With DD-RSH-CAM, we obtain for orthorhombic ordered YSc$_{0.5}$In$_{0.5}$N$_2$ in Pmmm, no. 47 a computed band gap of 1.70 eV.
With SOGGA, we obtain for tetragonal Ag$_4$Pd$_2$Ba in I4/mmm, no. 139 a formation energy of -0.15 eV/atom.
Calculations on monoclinic In$_3$MgBa$_2$ in Cm, no. 8 (under an applied pressure of 2 GPa) with r2SCAN+D3(BJ)-ATM yield a computed band gap of 0.00 eV.
With BLYP, we obtain for cubic BNbO$_4$ in F-43m, no. 216 a shear modulus (Hill average) of 34.78 GPa, a Young's modulus (Hill average) of 95.32 GPa, an elastic constant C11 of 153.9 GPa, an elastic constant C12 of 106.6 GPa and an elastic constant C44 of 45.08 GPa.
With AM05, we obtain for tetragonal BiY$_2$O$_2$ in I4/mmm, no. 139 (uniaxial [100] strain of +4.5%, laterally clamped) a computed band gap of 0.00 eV. In the lab, unstrained BiY2O2 (I4/mmm) shows a band gap of 0 eV (a metal, no gap).
Calculations on tetragonal ordered Ta$_2$Si$_{0.75}$Ge$_{0.25}$ in P422, no. 89 with OFR2 yield a formation energy of -0.48 eV/atom.
With MS2, we obtain for hexagonal AgScO$_2$ in P6$_3$/mmc, no. 194 a computed band gap of 2.30 eV. In experiments on AgScO2 (R-3m), the optical gap is 3.8 eV (powder, diffuse reflectance).
With WC, we obtain for orthorhombic ordered RbLiTe$_{0.5}$Se$_{0.5}$ in Imma, no. 74 (uniaxial strain ∥ [001]: +2%) a computed band gap of 2.09 eV.
Calculations on chalcopyrite SnZnP$_2$ in I-42d, no. 122 (uniaxial strain ∥ [001]: +0.8%) with HSE06 yield a lowest optical phonon at the zone centre (negative if imaginary) of 86.74 cm⁻¹.
With B3LYP, we obtain for calcite-type ScBO$_3$ in R-3c, no. 167 a computed smallest direct gap of 6.574 eV.
Calculations on wurtz-stannite CdCu$_2$SiS$_4$ with PBEsol (remark: doubtful) yield a mean electronic relative permittivity of 7.827 and a long-wavelength refractive index (mean over directions) of 2.798.
Calculations on monoclinic CdAg$_2$SiSeTe$_3$ in Cm, no. 8 with LDA yield a formation energy of -0.14 eV/atom.
With PBEsol, we obtain for tetragonal PbRh$_4$La$_4$Si$_3$ in I4mm, no. 107 (remark: without LO-TO splitting) a highest zone-center phonon frequency of 326 cm-1.
With r2SCAN, we obtain for cubic Ag$_3$PSe$_4$ in P-43m, no. 215 a formation energy of -0.10 eV/atom.
With r2SCAN50, we obtain for cubic TaKO$_3$ in Pm-3m, no. 221 a computed smallest direct gap of 7.394 eV. When TaKO3 (Pm-3m) is measured, the smallest direct gap is 4.15 eV (295 K, spectroscopic ellipsometry).
With r2SCAN, we obtain for TiAl7 in P2/m a volume of 16.0 Å³/atom.
With vdW-DF-cx, we obtain for tetragonal Sn$_2$Pt$_2$Ba in I4/mmm, no. 139 (remark: doubtful: it includes the strain energy of another functional's geometry) a formation energy of -0.73 eV/atom.
Calculations on tetragonal InAgTe$_2$ in I-42d, no. 122 with MS-PBEl yield a computed smallest direct gap of 0.211 eV. Experiment gives it a smallest direct gap of 1.12 eV (300 K, absorption).
With PBEsol+DMFT, we obtain for tetragonal MnK$_2$F$_2$Cl$_4$ in I4/mmm, no. 139 a largest lasting moment of a d shell in the paramagnet of 3.144 μB and a largest instantaneous moment of a d shell of 3.336 μB.
With PET-OMat-S (machine-learned potential), we obtain for cubic WV in Fd-3m, no. 227 (+1.5% biaxial strain in (111), no Poisson relaxation) a lowest optical phonon at the zone centre (negative if imaginary) of 168.2 cm⁻¹.
With r2SCAN, we obtain for CdAlPS in R3m a formation energy of -0.78 eV/atom.
With PBEsol, we obtain for orthorhombic PbGe$_5$Si$_2$ in Pmm2, no. 25 a lowest optical phonon at the zone centre (negative if imaginary) of 45.41 cm⁻¹.
Calculations on triclinic ordered SrGaAlTe$_{2.5}$S$_{1.5}$ in P1, no. 1 with r2SCAN yield a volume of 30.3 Å³/atom.
With r2SCAN, we obtain for orthorhombic Co$_6$TiZr$_2$Sc$_3$ in Cmmm, no. 65 ((001) biaxial strain, ε = -1.2%) (remark: doubtful) a computed band gap of 0.00 eV.
Calculations on trigonal ordered Cd$_{0.25}$Hg$_{0.75}$SnSe in P3m1, no. 156 with HSE06 yield a formation energy of -0.20 eV/atom.
Calculations on CoIn2Cu in P4/mmm with HSE12s (remark: not the ground state; doubtful: it relaxed to a cell whose proportions differ from the given one's by over 8%) yield a net magnetic moment of 0.50 μB/atom.
Calculations on cubic InCu$_4$Ca in F-43m, no. 216 (uniaxial strain ∥ [001]: -0.75%) with PET-OMat-S (machine-learned potential) yield an energy relative to the unstrained cell of 0.213 meV/atom and a uniaxial stress, positive in tension of -0.591 GPa.
Calculations on hexagonal LaAgO$_2$ in P6$_3$/mmc, no. 194 with PBEsol yield a formation energy of -2.01 eV/atom.
With r2SCAN+D3(BJ), we obtain for MgGeO3 in P21/m a mean electron effective mass of 0.39 m_e.
With r2SCAN+SOC, we obtain for TiIr2In in I4/mmm (on the lattice of HfIr2In) a density of states within about 0.2 eV of the Fermi level of 0.301 states/eV per atom and a mean Fermi velocity of 6.500 10⁵ m/s.
Calculations on Cd2SeTe in I-42d (at 0.5 GPa) with HSE06 yield a change in volume of -1.089 %.
Calculations on trigonal ordered Cs$_{0.5}$K$_{0.5}$AgTe in P-3m1, no. 164 with revPBE0+SOC yield a computed smallest direct gap of 2.069 eV.